Simulation summary

pyrolusite (MnO2)
functional: TASK
maximum local spin moment: 2.949 Bohr magnetons
expt.: ordered moment = 2.34 μB (for Mn)

TiTaGe (P4/nmm)
functional: PBEsol
near-Fermi-level density of states (DOS, window half-width ≈ 0.2 eV): 0.593 states/eV per atom

Ni3GeS4 (No. 25)
functional: r2SCAN
average volume per atom: 16.6 Å3/atom

Pd3Co (No. 59), at the lattice parameters of CoNi3
functional: PBEsol
mean nearest-neighbor separation: 2.422 Å
average distance from the Pd site to its 12 nearest neighbors: 2.452 Å

GaB2As2Sb (No. 44), (100) biaxial strain, ε = +1%
functional: HSE06
calculated band gap: 0.00 eV

Sc2RuNi (Fm-3m)
functional: PET-OMat-S (machine-learned potential)
bulk modulus B0: 123 GPa

C6H6Al2F2O4 (No. 2)
functional: r²SCAN+D3(BJ)
remark: doubtful
hole effective mass (harmonic mean over directions): 1.750 m_e

Sr3Ga3Ge2TaO14 (No. 150)
functional: MACE-MPA-0 (machine-learned potential)
enthalpy of formation: -2.53 eV atom⁻¹